Crystal	Symmetry	Case	Theory	Result	experimental value
NbPt5Pd2	I4/mmm	on the lattice of NbPt5Cu2	MS-PBEl	computed band-gap energy 0.0 eV	-
β-quartz GeO$_{2}$	-	-	PET-OMat-S (machine-learned potential)	volume 17 Å^3/atom	GeO2 (P42/mnm): volume 9.23 Å³/atom (diffraction)